Compound & Space group & Case & Method & Mean atomic volume [Å³ per atom] & experiment \\
\hline
CrF$_{8}$Sb & Cmcm & - & r2SCAN+U & 14.6 & - \\
Na2CaCl4 & P4122 & no spin & r2SCAN+rVV10 & 26.8 & - \\
B$_{2}$Ga$_{2}$MgO$_{7}$ & R32 & - & r2SCAN meta-GGA & 12.4 & - \\
Ca2Rh3As & R-3m & - & r2SCAN meta-GGA & 17.5 & - \\
Ca$_{3}$Ni$_{2}$Pb$_{12}$ & I4/mmm & - & r2SCAN meta-GGA & 27.6 & - \\
Br$_{2}$OV & Imm2 & - & r2SCAN+D4 & 21.6 & - \\
Ni$_{2}$Sc & Fd$\bar{3}$m & - & r2SCAN meta-GGA & 13.4 & volume = 13.84 Å³/atom (diffraction) \\
vacancy-ordered double perovskite Cl$_{6}$Cs$_{2}$Pb & Fm$\bar{3}$m & - & DFT (PBE) & 35.5 & volume = 31.38 Å³/atom (diffraction) \\